BiCuS (P1) by DFT (r2SCAN) -> volume 23.9 Å³ per atom
Li₄Ca(BO₃)₂ (Pnnm) by DFT (r2SCAN) -> volume 9.9 Å³ per atom
HgAsP (R3m) by r²SCAN+rVV10 -> volume 24.7 Å³ per atom
eta-Nb₃Cr₃C by DFT (r2SCAN) -> volume 13.6 Å³ per atom
titanium tin carbide MAX phase by DFT (r2SCAN) -> volume 14.9 Å³ per atom
Ag2VF6 (P42/mnm) by r²SCAN+U -> volume 15.1 Å³ per atom
LiScP₂O₇ (lithium scandium pyrophosphate) (P2₁) by DFT (r2SCAN) -> volume 12.6 Å³ per atom [lab value: volume = 12.46 Å³/atom (diffraction)]
FePSe (P21/c) by DFT (r2SCAN) -> volume 14.4 Å³ per atom
La₃SbO₇ (Cmcm) by DFT (r2SCAN) -> volume 15.0 Å³ per atom
Ca₅Ge₃O₁₁ (P1̄) by DFT (r2SCAN) -> volume 13.7 Å³ per atom [lab value: volume = 13.60 Å³/atom (diffraction)]
Na₂BO₂(OH) (Pnma) by DFT (r2SCAN) -> volume 10.4 Å³ per atom [lab value: volume = 10.67 Å³/atom (diffraction)]
CuO (copper(II) oxide) (P4₂/mmc) by DFT (r2SCAN) -> volume 10.8 Å³ per atom [lab value: CuO (C2/c): volume = 10.11 Å³/atom (diffraction)]
Ba₂OBr₂ (Ibam) by r²SCAN+rVV10 -> volume 30.9 Å³ per atom
Ta₂O₅ (tantalum(V) oxide) (Cm) by DFT (r2SCAN) -> volume 12.8 Å³ per atom [lab value: Ta2O5 (Pmmm): volume = 12.73 Å³/atom (diffraction)]
KPrSiS₄ (P2₁) by r²SCAN+rVV10 -> volume 25.2 Å³ per atom
Zn2NCl (Pna21) by DFT (r2SCAN) -> volume 16.9 Å³ per atom
InMoF₆ (R3̄) by r²SCAN+U -> volume 14.4 Å³ per atom
iron cordierite Fe₂Al₄Si₅O₁₈ by r²SCAN+U -> volume 13.7 Å³ per atom [lab value: volume = 13.56 Å³/atom (298 K, diffraction)]
ordered Hf₀.₅Zr₀.₅O₂ (I4₁md) by DFT (r2SCAN) -> volume 12.7 Å³ per atom
BaWO₄ (barium tungstate) (P2₁/m) by DFT (r2SCAN) -> volume 14.9 Å³ per atom
Ba₄P₂O (Cmce) by r²SCAN+rVV10 -> volume 31.4 Å³ per atom
Sr₄NiRe₂O₁₂ (R3̄m) by r²SCAN+U -> volume 12.4 Å³ per atom [lab value: volume = 12.41 Å³/atom (diffraction)]
RuC4O4F6 (P-1) by r²SCAN+rVV10 -> volume 12.2 Å³ per atom
AgMo3O6(PO4)2 (P21/m) by r²SCAN+U -> volume 12.8 Å³ per atom [lab value: volume = 12.81 Å³/atom (diffraction)]
Mn₂Ge₃O₈ (C2/m) by r²SCAN+U -> volume 10.7 Å³ per atom
BaSn2S5 (Pccn) by r²SCAN+rVV10 -> volume 25.3 Å³ per atom [lab value: volume = 25.21 Å³/atom (293 K, diffraction)]
Sr₆ZrO₈ (Fm3̄m) by DFT (r2SCAN) -> volume 17.4 Å³ per atom
SrMoF₅ (C2/c) by r²SCAN+U -> volume 17.6 Å³ per atom
In₅As₃Se₃ (Pmm2) by r²SCAN+rVV10 -> volume 29.0 Å³ per atom
NaErGeO₄ (Pnma) by DFT (r2SCAN) -> volume 13.5 Å³ per atom
α-nickel diphosphate by r²SCAN+U -> volume 10.8 Å³ per atom
InI (indium(I) iodide) (Cmcm) by r²SCAN+rVV10 -> volume 36.0 Å³ per atom [lab value: volume = 37.35 Å³/atom (diffraction)]